First-principles data

* Cl₂K(010) in C2/m, 4.3 Å film: HSE06 EA 2.85 eV
* V3B3C in Cmcm, (001) surface, 5.9 Å film: HSE06 (remark: doubtful: it includes the strain energy of another functional's geometry) surface formation energy 3.73 J/m^2
* Pb6S5Se in P-3m1, N substituting for S (site 2 of 3), 1 in 15: N12 (remark: doubtful: it includes the strain energy of another functional's geometry) substitution energy 3.73 eV
* double perovskite CoNbO₆Sr₂ in Fm3̄m, neutral Nb antisite on the Co site, 40-atom cell, from the pure elements: r2SCAN (remark: doubtful: the cells may be in different spin or electronic states, so their differences needn't come from the stated change) E_f -3.45 eV
* AgAu₂CuIn(112̄0) in R3m, 7.4 Å film: r2SCAN avg. NN distance rNN 2.645 Å, film thickness (nucleus to nucleus) 7.056 Å, minimum nearest-neighbour distance 2.406 Å
* Hf₃Te₂ in I4/mmm, two-dimensional (2D) nanosheet, 2 layers: r2SCAN+rVV10 electron work function 4.06 eV
* WMo4S4Se6, Sb substituting for Se (site 1 of 6) in a sheet, 1 in 12: MS1 (remark: doubtful) EA 5.53 eV
* AlIn₂NP₂(010) in Imm2, 7.9 Å film: HISS EA 3.90 eV
* HfRhRuZr in F4̄3m: HSE06 electronic density of states near the Fermi level (within about 0.4 eV) 0.648 states/eV per atom
* ZrSe2 in Pca21, (100) surface, 13.3 Å film: rev-vdW-DF2 ionisation energy 4.41 eV [observed: ZrSe2 (P-3m1): ionisation energy = 6.12 eV (single crystal, (001) face, photoemission)]
* Pd₂Ti(001) in I4/mmm, 17.2 Å film: BEEF-vdW electron work function 4.86 eV
* ScRuNiZn in F-43m, (110) surface, 6.4 Å film: PBEsol electronic density of states near the Fermi level (within about 0.2 eV) 0.935 states/eV per atom
* Ba2CuZn in Amm2: MACE-MPA-0 (machine-learned potential) G_VRH 7.77 GPa, VRH-averaged elastic modulus E 20.11 GPa, Poisson's ratio (Hill) 0.295, aggregate compressional wave velocity VP 2.342 km/s, vt (polycrystal) 1.263 km/s, θD from elastic constants 129.0 K
* GeI₃Tl(010) in Pnma, 6.5 Å film: HSE06 ionisation energy 6.39 eV
* MoN₂Zr(101̄0) in P31m, 10.6 Å film: HISS (remark: doubtful: it includes the strain energy of another functional's geometry) surface formation energy 3.33 J/m^2
* Si₁₀VW₄ in Fmmm, neutral Si vacancy (next to 5 Si, 1 V and 4 W), 45-atom cell, from the pure elements: HSE06 (remark: doubtful: it includes the strain energy of another functional's geometry) E_f 3.37 eV